DFT results

Compound  Symmetry  System  Method  Remark  Result  measured
Sr2ScO3H  I4mm  using the Sr2AlO3H cell parameters  DFT-LDA  -  one-third of the trace of the high-frequency dielectric tensor 4.337; orientationally averaged refractive index in the long-wavelength limit 2.083; double refraction (ne − no) -0.040  -
6H-Ba3SrTa2O9  -  -  r2SCAN+D3(BJ)  -  one-third of the trace of the high-frequency dielectric tensor 3.728; orientationally averaged refractive index in the long-wavelength limit 1.931; double refraction (ne − no) -0.082  -
Cd3S2Se  R3m  -  GGA-PBEsol  doubtful  one-third of the trace of the high-frequency dielectric tensor 6.880; orientationally averaged refractive index in the long-wavelength limit 2.623  -
Cs2Mg2PBi  P4mm  -  GGA-PBEsol  doubtful  one-third of the trace of the high-frequency dielectric tensor 8.531; average lattice thermal conductivity at room temperature 1.574 W m-1 K-1; lattice thermal conductivity perpendicular to the c axis at room temperature 2.093 W m-1 K-1; c-axis lattice thermal conductivity at room temperature 0.535 W m-1 K-1; κl,avg (300 K, no isotope scattering) 1.582 W m-1 K-1; orientationally averaged refractive index in the long-wavelength limit 2.921  -
RbAuI2  P63/mmc  -  GGA-PBEsol  -  one-third of the trace of the high-frequency dielectric tensor 2.678; orientationally averaged refractive index in the long-wavelength limit 1.636; double refraction (ne − no) 0.350  -
Be4S3O  P-43m  -  AM05  -  one-third of the trace of the high-frequency dielectric tensor 5.232; orientationally averaged refractive index in the long-wavelength limit 2.287; double refraction (ne − no) 0.000  -
Be2SnSiP4  I-4  +3% (001) biaxial strain  GGA-PBEsol  doubtful  one-third of the trace of the high-frequency dielectric tensor 10.77; orientationally averaged refractive index in the long-wavelength limit 3.281  -
TlSeO3F  P21/m  -  N12  -  one-third of the trace of the high-frequency dielectric tensor 3.948; orientationally averaged refractive index in the long-wavelength limit 1.987  -
Ca2SnTe3  Immm  -  r²SCAN  -  one-third of the trace of the high-frequency dielectric tensor 10.71; orientationally averaged refractive index in the long-wavelength limit 3.273  -
FrCs2I3Br6  C2/m  -  r2SCAN+D4  -  one-third of the trace of the high-frequency dielectric tensor 3.544; orientationally averaged refractive index in the long-wavelength limit 1.883  -
ScSb3S6  R-3  -  GGA-PBEsol  -  one-third of the trace of the high-frequency dielectric tensor 11.18; orientationally averaged refractive index in the long-wavelength limit 3.344  -
Na2PbCdCl6  R3  -  GGA-PBEsol  -  one-third of the trace of the high-frequency dielectric tensor 3.506; orientationally averaged refractive index in the long-wavelength limit 1.873; double refraction (ne − no) 0.008  -
CaCl2  Fm-3m  -  DFT-LDA  -  one-third of the trace of the high-frequency dielectric tensor 3.277; orientationally averaged refractive index in the long-wavelength limit 1.810; double refraction (ne − no) 0.000  CaCl2 (phase not stated): refractive index 1.52 (orthorhombic)
Na2Au2Ba2Te3Se  P1  -  r²SCAN  -  one-third of the trace of the high-frequency dielectric tensor 5.534; orientationally averaged refractive index in the long-wavelength limit 2.353  -
Mg2GaSbN4  Pmn21  -  AK13  -  one-third of the trace of the high-frequency dielectric tensor 4.725; orientationally averaged refractive index in the long-wavelength limit 2.174  -
MgV2O6  C2/m  -  PBEsol+U+D3(BJ)-ATM  -  one-third of the trace of the high-frequency dielectric tensor 4.047; orientationally averaged refractive index in the long-wavelength limit 2.012  -
ordered Ga0.8Al0.2P  Imm2  -  r²SCAN  -  one-third of the trace of the high-frequency dielectric tensor 8.922; orientationally averaged refractive index in the long-wavelength limit 2.987  -
Mg6Se5S  P-62m  -  r²SCAN  -  one-third of the trace of the high-frequency dielectric tensor 5.665; orientationally averaged refractive index in the long-wavelength limit 2.380; double refraction (ne − no) -0.003  -
LiZnPO4  I-4  ε_[100] = -0.5%, uniaxial  r2SCAN+D3(BJ)-ATM  -  one-third of the trace of the high-frequency dielectric tensor 2.597; orientationally averaged refractive index in the long-wavelength limit 1.611  -
In2O3  Pbcn  -  GGA-PBEsol  doubtful  one-third of the trace of the high-frequency dielectric tensor 5.431; orientationally averaged refractive index in the long-wavelength limit 2.330  In2O3 (Ia-3): electronic permittivity 4.5, refractive index 2.0778 (at 643.8 nm, minimum-deviation prism)
Li3LuSc2Te6  P-31m  -  GGA-PBEsol  doubtful  one-third of the trace of the high-frequency dielectric tensor 11.61; orientationally averaged refractive index in the long-wavelength limit 3.407  -
K2GeH6  P-3m1  -  GGA-PBEsol  doubtful  one-third of the trace of the high-frequency dielectric tensor 3.901; orientationally averaged refractive index in the long-wavelength limit 1.975  -
Cs4BaSr3As2Sb2  Fmm2  -  r²SCAN  -  one-third of the trace of the high-frequency dielectric tensor 5.578; orientationally averaged refractive index in the long-wavelength limit 2.362  -
BeZnS2  Pmn21  -  GGA-PBEsol  -  one-third of the trace of the high-frequency dielectric tensor 5.766; orientationally averaged refractive index in the long-wavelength limit 2.401  -
Sr2As2O2Se3  C2/m  -  GGA-PBEsol  doubtful  one-third of the trace of the high-frequency dielectric tensor 12.52; orientationally averaged refractive index in the long-wavelength limit 3.538  -
ScCd3AlO6  R3m  -  r²SCAN  doubtful  one-third of the trace of the high-frequency dielectric tensor 4.449; orientationally averaged refractive index in the long-wavelength limit 2.109  -
FrTl2NbSe3S  Cm  -  r²SCAN  -  one-third of the trace of the high-frequency dielectric tensor 5.620; orientationally averaged refractive index in the long-wavelength limit 2.371  -
Cs4AuCuAs2  C2/m  under an applied pressure of 2 GPa  r²SCAN  doubtful  one-third of the trace of the high-frequency dielectric tensor 6.766; orientationally averaged refractive index in the long-wavelength limit 2.601  -
Au2ZnSiS4  Pmn21  -  r2SCAN+D4  -  one-third of the trace of the high-frequency dielectric tensor 6.800; orientationally averaged refractive index in the long-wavelength limit 2.608  -
β-NaFeO2-type MgSiN2  -  +2.4% strain along the [100] axis, no transverse cell relaxation  r2SCAN+D3(BJ)  -  one-third of the trace of the high-frequency dielectric tensor 4.101; orientationally averaged refractive index in the long-wavelength limit 2.025  -
Mg7S2Se3Te2  R3m  -1% (0001) biaxial strain  GGA-PBEsol  doubtful  one-third of the trace of the high-frequency dielectric tensor 4.956; orientationally averaged refractive index in the long-wavelength limit 2.226  -
ZnCdSSe  Cm  under an applied pressure of 0.5 GPa  GGA-PBEsol  doubtful  one-third of the trace of the high-frequency dielectric tensor 6.804; orientationally averaged refractive index in the long-wavelength limit 2.608  -